formula, space group, system, theory, remark, result, experimental value
monoclinic In3Sc2YN6, "C2/m, no. 12", -, PW91, -, calculated minimum direct band gap 2.099 eV, -
orthorhombic In2Ba3O3Te3, "Imm2, no. 44", -, PBEsol0, -, calculated minimum direct band gap 0.790 eV, -
hexagonal NiPdCo2, "P-6m2, no. 187", -, RPBE, doubtful: it includes the strain energy of another functional's geometry, formation enthalpy 0.09 eV atom⁻¹, -
tetragonal Ga2AlAs2Bi, "I-4m2, no. 119", -, PET-MAD-S 1.6 (machine-learned potential), -, second-order elastic constant C44 48.33 GPa; Poisson's ratio (Voigt–Reuss–Hill average) 0.245; longitudinal wave speed cL in a polycrystal 4.323 km/s; polycrystalline transverse sound velocity 2.514 km/s; elastic-constant Debye temperature TD 281.4 K, -
InGa3As4, P-43m, +2.4% biaxial strain in the (001) plane, DFT-LDA, doubtful: it includes the strain energy of another functional's geometry, ΔE vs. the undeformed cell 11.31 meV atom⁻¹, -
tetragonal ordered KBr0.5I0.5, "P4/mmm, no. 123", -, GGA-PBE, -, unit-cell parameter a 4.200 Å; c-axis length 8.396 Å; mass density 3.195 g/cm³; average nearest-neighbor distance ⟨dNN⟩ 3.609 Å; shortest center-to-vertex distance in the I coordination polyhedron 3.695 Å; d_max from I to its first coordination shell 3.695 Å, -
trigonal Al3ScO6, "P-3m1, no. 164", "-3% biaxial strain in the (0001) plane, other dimensions held", rigid-ion Morse (force field), -, "ΔE vs. the undeformed cell 33.16 meV atom⁻¹; average in-plane normal stress (+ tensile, − compressive) -20.01 GPa", -
Pt7PdGeSi7, Pm, -0.75% uniaxial strain along [001], SevenNet-0 (machine-learned potential), -, volume 15.6 Å3/atom, -
hexagonal ReSTe, "P-6m2, no. 187", -, LAK, -, net spin moment 0.28 μB per atom, -
Ge3SiO8, P2, +1.5% shear strain between [001] and [010], PET-OMat-S+D3(BJ) (machine-learned potential), -, ΔE vs. the undeformed cell 0.870 meV atom⁻¹; σ_shear 2.059 GPa, -
monoclinic Ga6P4SbAs, "Cm, no. 8", -, GGA-PBEsol, -, formation enthalpy -0.32 eV atom⁻¹, -
CdSnSeTe, -, sheet, GGA-PBE, -, average nearest-neighbor distance ⟨dNN⟩ 2.724 Å; geometric thickness (center to center of the outermost atoms) 2.992 Å; unit-cell parameter a 4.442 Å; lattice constant b 4.868 Å; mean Cd-site bond distance (CN = 3) 2.700 Å, -
wurtzite InN, P63mc, -, SCAN, -, formation enthalpy -0.08 eV atom⁻¹, "formation enthalpy -4.8 kcal/mol, or -0.104 eV/atom (298 K)"
cubic SnTiSr2O6, "Fm-3m, no. 225", +1% uniaxial strain along [110], GGA-PBEsol, -, volume 12.6 Å3/atom, -
cubic InTe (indium monotelluride), "Fm-3m, no. 225", -, MACE-MPA-0 (machine-learned potential), -, formation enthalpy -0.32 eV atom⁻¹, "InTe (I4/mcm): formation enthalpy -71.2 kJ/mol (298.15 K, direct synthesis in a calorimetric bomb)"
magnesite (magnesium carbonate), -, +3% biaxial strain in the (0001) plane, optB88-vdW, -, volume 9.9 Å3/atom, unstrained MgCO3 (R-3c): volume 9.29 Å³/atom (diffraction)